Simulation summary

According to PET-MAD-S 1.6 (machine-learned potential), MgAl2O4 spinel has a mean atomic volume of 9.4 Å³ per atom. As measured, MgAl2O4 (Fd-3m) has a volume of 9.42 Å³/atom (diffraction).

According to r2SCAN, Sc3NiIn2 (space group #123) has a mean atomic volume of 20.1 Å³ per atom.

According to SevenNet-l3i5 (machine-learned potential), Mn2BiS (space group R-3m) has a single-crystal elastic constant C44 of 26.13 GPa, a Hill-averaged Poisson ratio of 0.387, a polycrystalline longitudinal elastic wave velocity vl of 3.585 km/s, a transverse wave speed cT in a polycrystalline solid of 1.540 km/s and a Debye temperature ΘD from the average sound velocity of 198.3 K.

At the r2SCAN level, IrIn6 (space group P4/mmm) (-3% biaxial strain in the (110) plane) shows an out-of-plane strain normal to (110) of 3.877 %.

At the MACE-MPA-0 (machine-learned potential) level, Cd2SnPbGe2P2As2 (space group P1) (+1.6% biaxial strain in the (100) plane, other dimensions held) (remark: without LO-TO splitting) shows a highest optical phonon frequency at Γ of 273 1/cm.

According to PET-MAD-S 1.6 (machine-learned potential), FrCsBaSrF6 (space group #216) has a maximum zone-centre vibrational frequency of the computational cell of 430.6 1/cm.

At the r2SCAN level, PbC2Si5 (space group #8) (remark: without LO-TO splitting) shows a highest optical phonon frequency at Γ of 816 1/cm.

At the r2SCAN level, Na3HgF6 (space group R3) (at 4 GPa) (remark: without LO-TO splitting) shows a highest optical phonon frequency at Γ of 437 1/cm.